{"compound": "Sn2Au2Cs", "space_group": "C2/m, monoclinic", "system": "(100) slab, alternate slab termination", "method": "r2SCAN", "specific surface energy [J m⁻²]": 0.36}
{"compound": "Pt/Rh/Pt(111)", "method": "VASP (RPBE)", "lowest second-layer exchange energy [eV]": 0.30, "overpotential for oxygen electroreduction [V]": 0.620, "hydrogen evolution overpotential [V]": 0.09, "dissolution potential U_diss [V]": 1.37}
{"compound": "TiCuLa3S7", "space_group": "P6_3, hexagonal", "method": "r2SCAN", "density ρ [g/cc]": 4.51, "energy above the convex hull of competing phases [meV/atom]": -27, "cohesive energy [eV atom⁻¹]": 5.45}
{"compound": "Sr8PN3I4", "space_group": "R-3m", "system": "Te on I's site", "method": "r2SCAN", "full width at half maximum of the defect emission at 300 K [eV]": 0.40, "total Huang-Rhys (HR) factor of the defect centre": 18.7}
{"compound": "chalcopyrite-type ZnSiP2", "method": "HSE06+D3", "net spin moment [μB per atom]": 0.00}
{"compound": "Ga2Ir2La", "space_group": "P4/nmm, tetragonal", "method": "PBE", "average volume per atom [Å³ per atom]": 19.3}
{"compound": "Hf9Pb3C7", "space_group": "P3m1", "system": "no spin", "method": "r2SCAN+rVV10", "density ρ [g/cc]": 12.65, "cohesive energy [eV atom⁻¹]": 7.39, "density of states at the Fermi level [per eV per atom]": 0.26}
{"compound": "GeSe", "space_group": "Pmn2_1, orthorhombic", "method": "r2SCAN+D4", "average volume per atom [Å³ per atom]": 23.8, "experiment": "GeSe (Pnma): volume = 22.57 Å³/atom (diffraction)"}
{"compound": "ZnTe doped to 10^19.5 cm⁻³ with lithium and grown at 1000 °C with the anion chemical potential a fraction 0.85 of the way from the anion-poor to the anion-rich limit", "method": "HSE (33% exact exchange) defect energies in mass action", "log₁₀(p/cm⁻³)": 19.22}
{"compound": "SrLaBiTe", "space_group": "P4/mmm", "system": "face: (0 0 1)", "method": "r2SCAN+rVV10, with faces that a learned potential relaxed and DFT didn't", "formation energy of a 5 nm nanoparticle from MLIP-relaxed slabs (no DFT relaxation) [eV atom⁻¹]": -1.456}
{"compound": "MgI2", "space_group": "P-3m1, trigonal", "method": "r2SCAN+rVV10", "formation enthalpy [eV atom⁻¹]": -0.91, "experiment": "MgI2 (trigonal, P-3m1): formation enthalpy = -364 kJ/mol, or -1.26 eV/atom"}
{"compound": "ThIr3B2", "space_group": "P6/mmm", "system": "(10-11) surface", "method": "PBE", "specific surface energy [J m⁻²]": 1.71}
{"compound": "NaLaTe2", "space_group": "R-3m", "method": "r2SCAN", "density ρ [g/cc]": 4.96, "energy above the convex hull of competing phases [meV/atom]": -55, "cohesive energy [eV atom⁻¹]": 4.05}
{"compound": "Al2ZnSe4", "space_group": "I-4, tetragonal", "method": "r2SCAN", "calculated direct gap Eg^dir [eV]": 2.87, "experiment": "band gap = 3.5 eV (single crystal, 298 K)"}
{"compound": "TaRb2SbO6", "space_group": "Fm-3m, cubic", "method": "r2SCAN", "net spin moment [μB per atom]": 0.00}
{"compound": "Sc4LuN5", "space_group": "R-3m, rhombohedral", "method": "HSE06", "calculated direct gap Eg^dir [eV]": 1.86}
{"compound": "inverse perovskite SrLiF3", "method": "an estimate of Eu²⁺'s light (r2SCAN+U ΔSCF and a learned potential's force constants)", "estimated FWHM of the Eu²⁺ emission band at 300 K [meV]": 180}
{"compound": "NaZn3AlS5", "space_group": "Pmn21", "method": "r2SCAN+rVV10", "density ρ [g/cc]": 3.35, "energy above the convex hull of competing phases [meV/atom]": 23, "cohesive energy [eV atom⁻¹]": 3.65}
{"compound": "δ-TaON", "method": "r2SCAN", "calculated bandgap energy [eV]": 1.95, "experiment": "TaON (P21/c): band gap = 2.4 eV (powder, metal-loaded photocatalyst)"}
{"compound": "HO-Si-NH-Si-NH2 dimer structure", "method": "PBE", "combined strain and steric hindrance energy [eV per dimer]": -0.06}
{"compound": "Pt3PaGe", "space_group": "P4mm, tetragonal", "method": "r2SCAN", "density ρ [g/cc]": 15.88, "energy above the convex hull of competing phases [meV/atom]": 37, "cohesive energy [eV atom⁻¹]": 6.33, "density of states at the Fermi level [per eV per atom]": 0.53}
{"compound": "NbS2Cl2", "space_group": "C2/m, monoclinic", "method": "r2SCAN+rVV10", "formation enthalpy [eV atom⁻¹]": -1.28}
{"compound": "α-Zn3P2", "method": "r2SCAN", "average volume per atom [Å³ per atom]": 18.3, "experiment": "volume = 18.59 Å³/atom (diffraction)"}
{"compound": "ThHf2Bi", "space_group": "Cmcm", "method": "r2SCAN", "density ρ [g/cc]": 12.34, "energy above the convex hull of competing phases [meV/atom]": 8, "cohesive energy [eV atom⁻¹]": 5.60, "density of states at the Fermi level [per eV per atom]": 0.77}